Li<sub>2</sub>CaGeO<sub>4</sub> (I-42m) / r²SCAN / theoretical E<sub>gap</sub>: 5.09 eV
BaMgH<sub>4</sub> (Cmcm) / r²SCAN / theoretical E<sub>gap</sub>: 2.82 eV
BaSiO<sub>3</sub> (C2/c) / r²SCAN / theoretical E<sub>gap</sub>: 5.20 eV
Ba<sub>2</sub>NdNbO<sub>6</sub> (C2/m) / r²SCAN (remark: 4f levels left out) / theoretical E<sub>gap</sub>: 3.57 eV; vs experiment: Ba2NdNbO6 (C2/m): band gap 3.9 eV (nanostructure, UV-visible absorption)